DFT results

VSc2Te5 (space group No. 12)
functional: r²SCAN+rVV10
theoretical band gap: 0.42 eV

TiIn2F6 (space group No. 164)
functional: r²SCAN+U
theoretical direct gap E_g^dir: 2.87 eV

CoLi2P4O12 (space group No. 62)
functional: HSE
theoretical band gap: 5.02 eV

TlRuO3 (space group R-3)
functional: HSE
theoretical band gap: 2.03 eV

LiGa3GeBiSb (space group No. 160)
functional: r²SCAN+D4
average volume per atom: 24.3 A^3/atom

BeCuCo3Si3 (space group No. 146), (01-12) facet, spin polarization neglected
functional: r²SCAN
surface energy per unit area: 2.08 J/m2

SnIn2MgP4 (space group No. 121), light: sun, lifetime: 1, gap: HSE06, bands: semilocal
functional: a photovoltaic cell's simulation (drift-diffusion, with HSE06's gap and AMSET on r²SCAN's bands)
solar-to-electric conversion efficiency: 17.7 %
open-circuit voltage (V_OC) in sunlight: 1.12 V
short-circuit responsivity under the solar spectrum: 190 mA/W
FF (solar illumination): 83 %

calcium fluoride (space group No. 123)
functional: r²SCAN
theoretical direct gap E_g^dir: 6.43 eV
expt.: CaF2 (Fm-3m): smallest direct gap 12.1 eV (far-UV reflectance)

HfY3La3SrO12 (space group No. 1)
functional: r²SCAN
rigidity modulus: 68 GPa
elastic modulus (E): 176 GPa

Co2Pt8Be7Ga3 (space group Pmmm), compare: mixture
functional: BEEF-vdW
energy of formation ΔE_f at the BEEF-vdW level: -0.570 eV per atom
σ(ΔE_f) over the BEEF-vdW ensemble: 0.110 eV per atom
spread of ΔE = E − E(competing-phase mixture): 38 meV per atom
fraction of ensemble samples in which its formation from the competing phases is energetically favourable: 16 %

MoOF (space group No. 31)
functional: r²SCAN+U
highest magnetic moment on any atom: 1.63 μB
spontaneous magnetization: 0.00 T
E(lowest non-FM order) − E(FM): -37 meV per magnetic atom

magnesium aluminum oxide (space group No. 166)
functional: r²SCAN
magnetization M: 0.00 Bohr magnetons per atom

MgCN2 (space group R-3m)
functional: r²SCAN
E_form: -0.75 eV per atom
expt.: formation enthalpy -61 kcal/mol (298 K)

Fe3Rh4Ga (space group P42/mmc)
functional: r²SCAN
mass per unit volume: 10.05 g/cc
energy relative to the most stable decomposition products: 10 meV per atom
crystal binding energy relative to isolated atoms: 5.21 eV per atom
Fermi-level density of states: 0.59 per eV per atom

VTa3 (space group No. 58)
functional: r²SCAN
mass per unit volume: 14.31 g/cc
energy relative to the most stable decomposition products: 47 meV per atom
crystal binding energy relative to isolated atoms: 7.14 eV per atom
Fermi-level density of states: 0.74 per eV per atom

V3Al5Be4O16 (space group No. 11)
functional: r²SCAN+U
theoretical direct gap E_g^dir: 1.31 eV

Co6Fe6Er2P7 (space group No. 174), (12-31) facet
functional: r²SCAN
surface energy per unit area: 1.79 J/m2

Mn3MoTaSi (space group No. 186)
functional: r²SCAN
E_form: -0.25 eV per atom

LaYMn2As2Te2 (space group Pmm2), (001) surface
functional: r²SCAN+rVV10
surface energy per unit area: 0.46 J/m2

SnCu3Li7Na4Te9 (space group No. 20), (100) facet
functional: r²SCAN
surface energy per unit area: 0.23 J/m2

Mn4TiZr (space group No. 160), double counting: fixed, bands: pbesol, kelvin: 600
functional: PBEsol+DMFT at 600 K with a fixed double counting, paramagnetic
E_g (DMFT, paramagnetic): 0.0 eV
DMFT quasiparticle mass enhancement m*/m_b: 2.77
Sommerfeld constant per formula unit calculated within DMFT: 92.8 mJ/(mol K²)
long-time local moment from DMFT: 1.55 μB
DMFT instantaneous local magnetic moment: 2.58 μB

Co4Fe5Ti3Si4 (space group No. 225)
functional: r²SCAN
highest magnetic moment on any atom: 2.93 μB
spontaneous magnetization: 0.00 T
Fermi-level spin polarization magnitude: 0.00 %
E(lowest non-FM order) − E(FM): -4 meV per magnetic atom

Cu2Li2O3 (space group No. 5)
functional: r²SCAN+U
highest magnetic moment on any atom: 0.66 μB
spontaneous magnetization: 0.01 T
Fermi-level spin polarization magnitude: 2 %

MnBe (space group P4/mmm), no spin
functional: r²SCAN
mass per unit volume: 5.70 g/cc
crystal binding energy relative to isolated atoms: 3.26 eV per atom
Fermi-level density of states: 1.027 per eV per atom

AuNi3Na4F12 (space group No. 14)
functional: r²SCAN
bulk modulus: 73 GPa

Nb2AlScTe6 (space group No. 1)
functional: r²SCAN+rVV10
mass per unit volume: 5.99 g/cc
energy relative to the most stable decomposition products: 73 meV per atom
crystal binding energy relative to isolated atoms: 4.37 eV per atom
Fermi-level density of states: 0.30 per eV per atom

Li3PO4 (space group Pnma)
functional: r²SCAN
mass per unit volume: 2.46 g/cc
energy relative to the most stable decomposition products: -148 meV per atom
crystal binding energy relative to isolated atoms: 5.02 eV per atom
expt.: density 2.45 g/cm³ (orthorhombic (S1_2))

Co2Mg2H (space group No. 123), double counting: fixed, bands: pbesol, kelvin: 600
functional: PBEsol+DMFT at 600 K with a fixed double counting, paramagnetic
E_g (DMFT, paramagnetic): 0.0 eV
DMFT quasiparticle mass enhancement m*/m_b: 2.71
Sommerfeld constant per formula unit calculated within DMFT: 38.8 mJ/(mol K²)
largest screened local moment along one axis from paramagnetic DMFT: 0.80 μB
largest DMFT instantaneous on-site magnetic moment (z component): 1.45 μB

HfNi3O5 (space group No. 8)
functional: r²SCAN+U
average volume per atom: 10.6 A^3/atom

Hf3Mn4Ni9 (space group P-3m1)
functional: r²SCAN
mass per unit volume: 10.25 g/cc
energy relative to the most stable decomposition products: 120 meV per atom
crystal binding energy relative to isolated atoms: 4.89 eV per atom
Fermi-level density of states: 0.51 per eV per atom

HgAg2GeTe4 (space group No. 82)
functional: r²SCAN+D4
bulk modulus: 45 GPa

SnZnBaSe4 (space group No. 9)
functional: r²SCAN
mass per unit volume: 4.88 g/cc
energy relative to the most stable decomposition products: 7 meV per atom
crystal binding energy relative to isolated atoms: 3.54 eV per atom
expt.: SnZnBaSe4 (orthorhombic): density 5.081 g/cm³ (calculated from X-ray cell)